{"compound": "rhombohedral Co₂FeOsO₆", "space_group": "R3", "method": "r2SCAN+U", "volume per atom [Å3/atom]": 10.4}
{"compound": "cubic Fe₃Pt", "space_group": "Pm3̄n", "experimental value": "Fe3Pt (Pm-3m): volume = 12.97 Å³/atom (diffraction)", "method": "r2SCAN", "volume per atom [Å3/atom]": 13.2}
{"compound": "orthorhombic zirconium titanate (ZrTiO₄)", "space_group": "Pca2₁", "method": "r2SCAN", "volume per atom [Å3/atom]": 10.9}
{"compound": "monoclinic Ag₃ScGeO₅", "space_group": "P2/c", "method": "r2SCAN", "volume per atom [Å3/atom]": 13.1}
{"compound": "Ba2PF", "space_group": "R-3m", "method": "r2SCAN", "volume per atom [Å3/atom]": 29.0}
{"compound": "Lu12Mo4Fe18CoAl", "space_group": "P-3m1", "method": "r2SCAN", "volume per atom [Å3/atom]": 16.4}
{"compound": "orthorhombic Ru₂SO₆", "space_group": "P2₁2₁2₁", "method": "r2SCAN+rVV10", "volume per atom [Å3/atom]": 11.6}
{"compound": "hexagonal BaV₂O₂F₈", "space_group": "P622", "system": "treated as non-magnetic", "method": "HSE06", "volume per atom [Å3/atom]": 22.2}
{"compound": "orthorhombic Co₂GeTe₅", "space_group": "Pnma", "method": "r2SCAN+rVV10", "volume per atom [Å3/atom]": 24.6}
{"compound": "monoclinic Ag₃In(PO₄)₂", "space_group": "C2/m", "method": "r2SCAN", "volume per atom [Å3/atom]": 12.6}
{"compound": "Ti2CuZn3", "space_group": "P63/mmc", "method": "r2SCAN", "volume per atom [Å3/atom]": 14.4}
{"compound": "Zn3NiTe5", "space_group": "P3m1", "method": "r2SCAN+rVV10", "volume per atom [Å3/atom]": 26.2}
{"compound": "Sr2Co2ScN3", "space_group": "Cmc21", "method": "r2SCAN", "volume per atom [Å3/atom]": 16.5}
{"compound": "monoclinic Zn₃Mo₂O₉", "space_group": "P2₁/m", "experimental value": "volume = 14.68 Å³/atom (diffraction)", "method": "r2SCAN", "volume per atom [Å3/atom]": 14.6}
{"compound": "monoclinic BaSnSb₂S₆", "space_group": "P2₁/m", "method": "r2SCAN", "volume per atom [Å3/atom]": 25.9}
{"compound": "Rh2Si2Se", "space_group": "P21", "method": "r2SCAN+rVV10", "volume per atom [Å3/atom]": 15.7}
{"compound": "monoclinic ZrTaV₂Se₆", "space_group": "P2₁/m", "method": "r2SCAN+rVV10", "volume per atom [Å3/atom]": 20.7}
{"compound": "orthorhombic Sc₂SiSe₅", "space_group": "Imm2", "method": "r2SCAN+rVV10", "volume per atom [Å3/atom]": 24.0}
{"compound": "base-centered orthorhombic (BCO) titanium nickelide", "experimental value": "TiNi (P21/m): volume = 13.69 Å³/atom (diffraction)", "method": "r2SCAN", "volume per atom [Å3/atom]": 13.5}
{"compound": "triclinic Y₂SbO₅", "space_group": "P1", "method": "r2SCAN+rVV10", "volume per atom [Å3/atom]": 13.6}
{"compound": "monoclinic ZnGaSe₂", "space_group": "Pm", "method": "r2SCAN+rVV10", "volume per atom [Å3/atom]": 23.7}
{"compound": "monoclinic copper(II) orthophosphate (Cu₃(PO₄)₂)", "space_group": "P2₁/c", "experimental value": "Cu3(PO4)2 (P-1): volume = 10.82 Å³/atom (diffraction)", "method": "r2SCAN", "volume per atom [Å3/atom]": 10.5}
{"compound": "trigonal CuMgFeO₃", "space_group": "P3m1", "method": "r2SCAN+U", "volume per atom [Å3/atom]": 11.6}
{"compound": "monoclinic Na₂CuCoF₆", "space_group": "P2₁/c", "method": "HSE06", "volume per atom [Å3/atom]": 11.9}
{"compound": "Cr2SnTe5", "space_group": "P3", "method": "r2SCAN+rVV10", "volume per atom [Å3/atom]": 28.4}
{"compound": "tetragonal Fe₅Ga₂Al", "space_group": "I4/mmm", "method": "r2SCAN", "volume per atom [Å3/atom]": 12.6}
{"compound": "Hf3Si", "space_group": "I-4", "method": "r2SCAN", "volume per atom [Å3/atom]": 19.8}
{"compound": "monoclinic ThCuAsSe", "space_group": "P2₁/c", "method": "r2SCAN", "volume per atom [Å3/atom]": 22.0}
{"compound": "monoclinic BiSi₂O₄", "space_group": "C2", "method": "r2SCAN", "volume per atom [Å3/atom]": 17.0}
{"compound": "monoclinic Sr₂YAlO₅", "space_group": "P2₁/c", "method": "r2SCAN", "volume per atom [Å3/atom]": 14.6}
{"compound": "orthorhombic MnFe₄C₃", "space_group": "Cmcm", "method": "r2SCAN", "volume per atom [Å3/atom]": 9.4}
{"compound": "monoclinic Ta₅Ge", "space_group": "Pm", "method": "r2SCAN", "volume per atom [Å3/atom]": 17.6}